Cd1 Ge2 Hf1 O5 (P3m1) / rev-vdW-DF2 / volume 14.8 A^3/atom
Cu3 Sn2 V3 (P-6m2) / PW91 / total density of states (TDOS) at EF 0.782 states/eV per atom
half-Heusler LuPtBi / GGA-PBE / formation energy from the elements -0.94 eV/atom
AuBiSSe (R3m), at 3 GPa / GGA-PBEsol / unit cell dimension a 4.094 angstrom / lattice parameter c 22.98 angstrom / theoretical density 7.723 g cm⁻³ / nearest-neighbor distance averaged over all atoms 2.399 angstrom / average nearest-neighbor distance at the 6-coordinate Bi site 2.818 angstrom
Ge1 Si3 Ti3 Zr1 (Pm), -4.5% biaxial strain in the (001) plane / GGA-PBEsol / theoretical energy gap 0.00 eV
As2 Ba1 (P6/mmm) / r2SCAN+D3(BJ) / volume 28.3 A^3/atom; vs lab value: As2 Ba1 (Pc): volume = 28.99 Å³/atom (diffraction)
Ga1 Li1 P2 Sr1 (I-4m2) / SevenNet-l3i5 (machine-learned potential) (remark: without LO-TO splitting) / highest phonon wavenumber at q = 0 (without LO–TO splitting) 410 1/cm
Ba2 O6 Pb1 Zr1 (P4/mmm), on the lattice of Ba2TiPbO6 / GGA-PBEsol / theoretical direct band gap 1.528 eV
wurtzite zinc monosulfide, -3.6% biaxial strain in the (11-20) plane / revPBE / theoretical energy gap 2.22 eV; vs lab value: unstrained ZnS (2H, P63mc): band gap = 3.91 eV (2 K, gap at Gamma)
P1 Pb2 S6 Sc1 (Fm-3m), at 2 GPa / GGA-PBEsol / theoretical energy gap 0.00 eV
Co1 Si1 Ti1 (P-62m) / rSCAN / average DOS within approximately ±0.2 eV of the Fermi level 0.666 states/eV per atom
Bi4 Ge1 Sn1 Te8, isolated sheet, +1.2% biaxial strain in its plane / r²SCAN (remark: doubtful) / directional harmonic mean hole mass ⟨1/mh*⟩⁻¹ 0.658 mₑ